Computed values

- Zn₃Cd₃SnGe₅As₁₂ (space group #1): MACE-MPA-0 (machine-learned potential) mean atomic volume 25 Å3/atom
- rubidium magnesium cadmium fluoride (Rb₂MgCdF₆) (space group #225): r2SCAN+D3(BJ)-ATM mean atomic volume 15 Å3/atom
- indium sulfide (In₅S₇) (space group #12): PBEsol mean atomic volume 22 Å3/atom
- A15 Nb3Pb (space group Pm-3n): r2SCAN mean atomic volume 19 Å3/atom [measured: volume = 18.96 Å³/atom (diffraction)]
- In₂Ga₂STe₃ (space group #160): SevenNet-l3i5 (machine-learned potential) mean atomic volume 27 Å3/atom
- MnCo4Ga5 (space group P4/mmm): r2SCAN (remark: doubtful) mean atomic volume 12 Å3/atom
- intermetallic Sr₂AuCu (space group #11): PET-MAD-S 1.6 (machine-learned potential) mean atomic volume 29 Å3/atom
- ScSbO₃ (space group #160): HSE06 mean atomic volume 15 Å3/atom
- intermetallic Co₃Cu₃Ni₂ (space group #10): PBEsol mean atomic volume 11 Å3/atom
- La₆Pt₄CuAuIn₆ (space group #189): PET-MAD-S 1.6 (machine-learned potential) mean atomic volume 24 Å3/atom
- CaBiSe₂F (space group #129): r2SCAN+D3(BJ) mean atomic volume 24 Å3/atom
- intermetallic Mg₃Pd₂Ag₃ (space group #189): PBEsol mean atomic volume 17 Å3/atom